Simulation summary

Task: estimate the AM05 result for NiAl4 (R-3m).
Answer: volume 15 A^3/atom

Q: What does HISS+SOC give for NbRuZn (P63/mmc)?
A: The volume is 15 A^3/atom.

Task: estimate the OFR2 result for Ag2SrO2 (C2/c) (remark: doubtful).
Answer: volume 16 A^3/atom

Q: What does SOGGA give for Rh2Fe3 (I4/mmm)?
A: The volume is 13 A^3/atom.

Task: estimate the HSE06 result for MgYAlGe2 (P3m1).
Answer: volume 22 A^3/atom

Task: estimate the PBEsol result for CdSnBiSb (I212121).
Answer: volume 36 A^3/atom

Task: estimate the PET-OMat-S (machine-learned potential) result for InAl3SbAs3 (P3m1) (+3% biaxial strain in the (10-10) plane).
Answer: volume 28 A^3/atom

Q: What does PBEsol give for BaTl2As2 (R-3m)?
A: The volume is 31 A^3/atom.

Q: What does PBEsol+D3(BJ) give for AuBiOTe (Cmme) (at a pressure of 3 GPa)?
A: The volume is 20 A^3/atom.

Task: estimate the MACE-MPA-0 (machine-learned potential) result for LiCaIrH6 (F-43m).
Answer: volume 10 A^3/atom

Task: estimate the HSE06 result for CsZnSb (P-6m2).
Answer: volume 37 A^3/atom

Task: estimate the PBEsol result for SrCa3Li2 (P4mm).
Answer: volume 36 A^3/atom

Task: estimate the vdW-DF-C09 result for C (R-3m).
Answer: volume 9 A^3/atom
Measurements on C (Fd-3m) find a volume of 5.67 Å³/atom (293 K, diffraction).

Task: estimate the EAM (force field) result for D022 TaPd3 (-1.5% biaxial strain parallel to (001)) (remark: doubtful: it relaxed to a cell whose proportions differ from the given one's by over 8%).
Answer: volume 16 A^3/atom
Experiment gives unstrained TaPd3 (I4/mmm) a volume of 15.01 Å³/atom (diffraction).

Task: estimate the MS-PBEl result for ZrZnPb2 (P4/mmm) (at a pressure of 1.5 GPa).
Answer: volume 22 A^3/atom

Q: What does PET-MAD-S 1.6 (machine-learned potential) give for Ba3Sc4O9 (R-3) (+1.5% biaxial strain parallel to (11-20))?
A: The volume is 15 A^3/atom.